{"formula": "WSSe", "sg": "P3m1, trigonal", "case": "under biaxial strain of +2.4% in the (0001) plane", "xc": "rev-vdW-DF2", "volume [Å³ per atom]": 20.2}
{"formula": "ordered MnTe0.5Se0.5", "sg": "R-3m, rhombohedral", "xc": "PET-OMat-S (machine-learned potential)", "volume [Å³ per atom]": 21.6}
{"formula": "InAlPSb", "sg": "P3m1", "case": "-2.4% biaxial strain in the (10-10) plane", "xc": "r2SCAN", "volume [Å³ per atom]": 26.4}
{"formula": "Sr2HfZrO6", "sg": "P4/mmm, tetragonal", "xc": "PBE", "volume [Å³ per atom]": 14.3}
{"formula": "PdSe (palladium(II) selenide)", "sg": "P4_2/mmc, tetragonal", "xc": "PBEsol", "volume [Å³ per atom]": 21.4, "experiment": "PdSe (P42/mbc): volume 19.50 Å³/atom (153 K, diffraction)"}
{"formula": "AgCrZrSe4", "sg": "P2/m, monoclinic", "xc": "PBE", "volume [Å³ per atom]": 23.5}
{"formula": "CuRh2O4", "sg": "Fd-3m, cubic", "case": "-0.75% [110] uniaxial strain", "xc": "PET-OMat-S (machine-learned potential)", "volume [Å³ per atom]": 11.3, "experiment": "unstrained CuRh2O4 (I41/amd): volume 10.76 Å³/atom (295 K, diffraction)"}
{"formula": "Ag2PbTe3", "sg": "Cc, monoclinic", "xc": "MACE-MPA-0 (machine-learned potential)", "volume [Å³ per atom]": 35.3}
{"formula": "ordered Ta0.8Nb0.2N", "sg": "P-6m2, hexagonal", "xc": "r2SCAN", "volume [Å³ per atom]": 10.8}
{"formula": "CoPtSi2", "sg": "Pmc2_1, orthorhombic", "case": "under biaxial strain of +0.75% in the (001) plane", "xc": "MACE-MPA-0 (machine-learned potential)", "volume [Å³ per atom]": 13.6}
{"formula": "La2IrIn8", "sg": "P4/mmm, tetragonal", "case": "under biaxial strain of +2.4% in the (001) plane", "xc": "CHGNet 0.3.0 (machine-learned potential)", "volume [Å³ per atom]": 26.1, "experiment": "unstrained La2IrIn8 (P4/mmm): volume 24.79 Å³/atom (293 K, diffraction)"}
{"formula": "Y3Sc2GaN6", "sg": "P2/m, monoclinic", "xc": "r2SCAN", "volume [Å³ per atom]": 13.0}
{"formula": "LaPd2", "sg": "P6/mmm, hexagonal", "case": "under biaxial strain of -1% in the (0001) plane", "xc": "PET-OMat-S (machine-learned potential)", "volume [Å³ per atom]": 22.7}
{"formula": "FeCl2 (ferrous chloride)", "sg": "P4_2/mnm, tetragonal", "case": "under biaxial strain of -0.8% in the (001) plane", "xc": "PBE", "remark": "not the ground state", "volume [Å³ per atom]": 20.9, "experiment": "unstrained FeCl2 (R-3m): volume 21.91 Å³/atom (diffraction)"}
{"formula": "hcp Hf", "sg": "P63/mmc", "xc": "LDA", "volume [Å³ per atom]": 20.9, "experiment": "volume 22.35 Å³/atom (diffraction)"}
{"formula": "Ge3Si3N8", "sg": "Pm", "xc": "PET-MAD-S 1.6 (machine-learned potential)", "volume [Å³ per atom]": 11.3}